Computed values

In the lab, LiI (Fm-3m) at ambient pressure shows a volume of 27.00 Å³/atom (diffraction). Within PBE, LiI (lithium iodide) [Fm3̄m] (at 1 GPa) is found to have a mean atomic volume of 26.1 A^3/atom. SrSe (strontium monoselenide) [Fm3̄m] was studied in LDA, where its effective mass of electrons equals 0.36 m_e. rock-salt titanium(III) nitride [Fm3̄m] (-3% biaxial strain in the (001) plane) was studied in PBE, where its lowest optical phonon frequency at Γ (imaginary shown as negative) equals 465.7 1/cm. As measured, GaAs0.5Sb0.5 (alloy, F-43m) has a band gap of 0.81 eV. Within WC, Ga₂SbAs [F4̄3m] is found to have a computed band-gap energy of 0.00 eV. Within PBEsol, AlSc₂Ga₃N₆ [P3m1] is found to have an effective mass of electrons of 0.42 m_e. Within PET-MAD-S 1.6 (machine-learned potential), WMoO₆ [P4/nmm] is found to have an elastic stiffness constant C44 of 45.75 GPa, a Poisson's ratio (Hill) of 0.228, a longitudinal wave speed cL in a polycrystal of 6.279 km s⁻¹, a speed of sound (shear waves, polycrystal) of 3.726 km s⁻¹ and a Debye temperature derived from elastic moduli of 508.9 K. Within PET-OMAD-S (machine-learned potential), AgCu5Sn2 [Pm] is found to have an enthalpy of formation of 0.01 eV per atom. Within PBEsol, CaCu5-type SrCu5 [P6/mmm] (-1% biaxial strain in the (0001) plane) is found to have a lowest optical phonon frequency at Γ (imaginary shown as negative) of 83.64 1/cm.